Simulation summary

We ran DFT-PBE on the (101) tetragonal CsFe2As2 surface (I4/mmm) (film 7.2 angstroms in thickness) and found that its calculated bandgap is 0.00 eV. Measurements on bulk CsFe2As2 (I4/mmm) find a band gap of 0 eV (a metal, no gap).
When substitutional Sr on the K site (Sr_K) in O3-KCrS2 (14.3% Sr doping) is calculated with DFT-r2SCAN, the unit-cell parameter a is 3.693 Å, the length of lattice vector c is 20.80 Å, the average distance from the dopant site to its 6 nearest neighbors is 3.014 Å and the atomic volume change ΔΩ/Ω0 is 0.336 %.